Computed values

1. ZrNb2WC4 (space group C2/m): GGA-PBEsol mean atomic volume 11.1 Å^3/atom
2. ordered Ga₁.₇₅Al₀.₂₅NP (space group P3m1): OFR2 mean atomic volume 15.5 Å^3/atom
3. Sn₃NiAg₂La₃ (space group P6̄2m): MACE-MPA-0 (machine-learned potential) mean atomic volume 25.0 Å^3/atom
4. TaW2Ti4Nb2 (space group C2/m): r²SCAN mean atomic volume 17.0 Å^3/atom
5. MnLiTl₂H₆ (space group P3̄m1), under an applied pressure of 4 GPa: LDA mean atomic volume 9.5 Å^3/atom
6. MgPtGa (space group I4mm): PET-OMat-S (machine-learned potential) mean atomic volume 16.3 Å^3/atom
7. Ni₂CoV₂Si₄ (space group P3m1): SCAN mean atomic volume 13.3 Å^3/atom
8. Ni₂CoSe₄ (space group C2/m), +1% (010) biaxial strain: MACE-MPA-0 (machine-learned potential) mean atomic volume 16.8 Å^3/atom
9. RuNb₈ (space group I4/mmm), uniaxial [100] strain of +1%: GFN1-xTB (tight binding) mean atomic volume 18.4 Å^3/atom
10. Al₃Cr (space group I4/mmm): HSE mean atomic volume 15.3 Å^3/atom
11. BAl₃SbAs₃ (space group P3m1): r²SCAN mean atomic volume 22.2 Å^3/atom
12. C6H16Cu2N2O12 (space group P-1): r²SCAN+rVV10 mean atomic volume 8.7 Å^3/atom; vs experiment: volume = 9.22 Å³/atom (293 K, diffraction)
13. C2Cl4N3P (space group Cmcm), -1% uniaxial strain along [001]: rVV10 mean atomic volume 18.8 Å^3/atom
14. CuIr₆Ti₅ (space group Immm): r²SCAN+rVV10 mean atomic volume 14.4 Å^3/atom
15. SiHBr₃ (space group P6₃), under an applied pressure of 8 GPa: LDA mean atomic volume 19.5 Å^3/atom
16. L12 TaCo3 (space group Pm-3m): rMS-RPBEl mean atomic volume 11.7 Å^3/atom; vs experiment: volume = 12.36 Å³/atom (diffraction)
17. Ga₄Rh₆NbTi (space group Cmmm): HSE mean atomic volume 14.0 Å^3/atom
18. ordered YHf₀.₅Ti₀.₅Zn₆ (space group P6̄m2): MACE-MPA-0 (machine-learned potential) mean atomic volume 17.0 Å^3/atom
19. Pt₆CoFe₅ (space group Immm): r²SCAN mean atomic volume 13.8 Å^3/atom
20. SbPbF₇ (space group P1̄), under an applied pressure of 1 GPa: r²SCAN+rVV10 mean atomic volume 13.2 Å^3/atom
21. ZnTe (space group P6₄22): r²SCAN mean atomic volume 25.9 Å^3/atom; vs experiment: ZnTe (F-43m): volume = 28.22 Å³/atom (diffraction)
22. ordered Ba₁.₅Ca₀.₅HfO₄ (space group P3̄m1): HSE mean atomic volume 18.0 Å^3/atom
23. Hg₂CdTe₃ (space group F222): r²SCAN mean atomic volume 28.1 Å^3/atom
24. Al₅CoTi₂ (space group C2/m): GGA-PBEsol mean atomic volume 14.8 Å^3/atom
25. ordered TiS₁.₅Te₀.₅ (space group P3m1): rVV10 mean atomic volume 21.6 Å^3/atom
26. stannite-type ZnCu₂GeTe₄: GGA-PBEsol mean atomic volume 26.7 Å^3/atom
27. AlIn₂S₄ (space group I4̄): r²SCAN mean atomic volume 25.8 Å^3/atom
28. YAlTa2O8 (space group P2): GGA-PBEsol mean atomic volume 11.4 Å^3/atom
29. ordered HgS₀.₅Se₀.₅ (space group R3m), ordering with R3m symmetry, 38% of pairs unlike: Stillinger-Weber (force field) mean atomic volume 26.6 Å^3/atom
30. LaFCl₂ (space group R3m): PET-MAD-S 1.6+D3(BJ) (machine-learned potential) mean atomic volume 23.2 Å^3/atom
31. Cd2GaBiO6 (space group R3): HSE mean atomic volume 12.2 Å^3/atom
32. ordered Ta₂Se₀.₂₅S₀.₇₅ (space group I4mm), under an applied pressure of 6 GPa: BEEF-vdW mean atomic volume 17.0 Å^3/atom